Tl4Pd3Cl10 (I-42d): theory against experiment

### Volume
| source | value | notes |
|---|---|---|
| lab | 26.48 Å³/atom | diffraction |
| r2SCAN+rVV10 | 25.48 Å³/atom | calculated |